Hf2MoCN2 (P3m1, No. 156), -1.5% (0001) biaxial strain, out-of-plane dimension fixed by DFT-PBEsol -> average DOS within approximately ±0.2 eV of the Fermi level 0.340 states/eV per atom, strain energy 10.81 meV atom⁻¹, half-trace of the in-plane stress tensor (compression negative) -10.18 GPa
Hf3MoN4 (Imm2, No. 44), in the unit cell of Hf3ZrN4 by DFT-PBE -> average DOS within approximately ±0.2 eV of the Fermi level 0.450 states/eV per atom
PbNbO3 (Pm-3m, No. 221), (001) in-plane biaxial strain of -2.4% by DFT-PBEsol -> average DOS within approximately ±0.2 eV of the Fermi level 0.379 states/eV per atom, strain energy 19.26 meV atom⁻¹, half-trace of the in-plane stress tensor (compression negative) -10.32 GPa
ZrPtSi2 (Pmma, No. 51) by DFT-PBE -> average DOS within approximately ±0.2 eV of the Fermi level 0.570 states/eV per atom
hcp Cu (P63/mmc) by DFT (LDA) -> average DOS within approximately ±0.2 eV of the Fermi level 0.313 states/eV per atom, average Fermi velocity 9.901 10⁵ m/s
LaTiO2S (P4/mmm, No. 123) by WC -> average DOS within approximately ±0.2 eV of the Fermi level 0.393 states/eV per atom
TiVSiGe (Pmm2), +1.2% biaxial strain in the (001) plane by DFT (LDA) -> average DOS within approximately ±0.2 eV of the Fermi level 0.650 states/eV per atom
nickel (Ni) (Im-3m, No. 229) by DFT-PBEsol -> average DOS within approximately ±0.2 eV of the Fermi level 1.685 states/eV per atom, average Fermi velocity 2.662 10⁵ m/s, spin polarisation near the Fermi level -58.15 %, largest on-site spin moment 0.522 μ_B; vs experimental value: Ni (Fm-3m): ordered moment 0.6 μB (for Ni, reduced to saturation at 0 K)
Au2AgIn2 (P3m1, No. 156), +4.5% (0001) biaxial strain, out-of-plane dimension fixed by PBE+D3(BJ) (remark: doubtful) -> average DOS within approximately ±0.2 eV of the Fermi level 0.352 states/eV per atom
LiSn2B4 (Amm2, No. 38), in the unit cell of LiSn2C4 by DFT (LDA) (remark: doubtful) -> average DOS within approximately ±0.2 eV of the Fermi level 0.358 states/eV per atom
TaSe2 (P63/mmc), -0.75% biaxial strain in the (0001) plane by DFT (LDA) -> average DOS within approximately ±0.2 eV of the Fermi level 0.834 states/eV per atom
ordered Hf0.8Ti0.2N (I4/mmm, No. 139), (001) in-plane biaxial strain of +0.5% by DFT-PBEsol -> average DOS within approximately ±0.2 eV of the Fermi level 0.347 states/eV per atom, strain energy 1.124 meV atom⁻¹, half-trace of the in-plane stress tensor (compression negative) 3.322 GPa
KFeF3 (Pm-3m) by DFT-PBE -> average DOS within approximately ±0.2 eV of the Fermi level 0.784 states/eV per atom, spin polarisation near the Fermi level -100 %, largest on-site spin moment 3.569 μ_B; vs experimental value: ordered moment 4.4 μB (perovskite, for Fe, neutron diffraction)
ordered HgTe0.5S0.5 (Ima2, No. 46) by SCAN -> average DOS within approximately ±0.2 eV of the Fermi level 0.364 states/eV per atom
Hf4Mo2BN (P-3m1, No. 164) by revTPSS -> average DOS within approximately ±0.2 eV of the Fermi level 0.928 states/eV per atom
NbZr3N4 (Cmmm) by DFT-PBE -> average DOS within approximately ±0.2 eV of the Fermi level 0.395 states/eV per atom
WReTe4 (P-6m2), at 0.5 GPa by optB86b-vdW -> average DOS within approximately ±0.2 eV of the Fermi level 0.551 states/eV per atom, spin polarisation near the Fermi level 20.94 %, largest on-site spin moment 0.464 μ_B
HfTaNbC3 (P3m1, No. 156), in the unit cell of VTaNbC3 by DFT-PBE -> average DOS within approximately ±0.2 eV of the Fermi level 0.251 states/eV per atom
Cs2CuAsBr6 (P4/mmm) by DFT-PBEsol (remark: doubtful) -> average DOS within approximately ±0.2 eV of the Fermi level 0.171 states/eV per atom
silver aluminum telluride (AgAlTe2) (R-3m, No. 166) by DFT-PBEsol -> average DOS within approximately ±0.2 eV of the Fermi level 0.366 states/eV per atom, average Fermi velocity 5.246 10⁵ m/s
osmium (Os) (P63/mmc, No. 194), (11-20) in-plane biaxial strain of +2% by DFT (LDA) -> average DOS within approximately ±0.2 eV of the Fermi level 0.615 states/eV per atom, average Fermi velocity 7.806 10⁵ m/s, strain energy 31.62 meV atom⁻¹, half-trace of the in-plane stress tensor (compression negative) 17.82 GPa
FeNi (R-3m, No. 166) by vdW-DF-cx -> average DOS within approximately ±0.2 eV of the Fermi level 0.903 states/eV per atom, average Fermi velocity 3.491 10⁵ m/s, spin polarisation near the Fermi level -46.86 %, largest on-site spin moment 2.450 μ_B, total energy with respect to the CsCl structure type -86.06 meV atom⁻¹; vs experimental value: Fe0.5Ni0.5 (alloy, Fm-3m): ordered moment 2.54 μB (single crystal, for Fe, 300 K, disordered, neutron scattering)
PtPdSi (F-43m, No. 216) by DFT-PBE -> average DOS within approximately ±0.2 eV of the Fermi level 0.488 states/eV per atom, average Fermi velocity 6.203 10⁵ m/s
copper metasilicate (CuSiO3) (Pmn21, No. 31) by r2SCAN+D4 -> average DOS within approximately ±0.2 eV of the Fermi level 0.294 states/eV per atom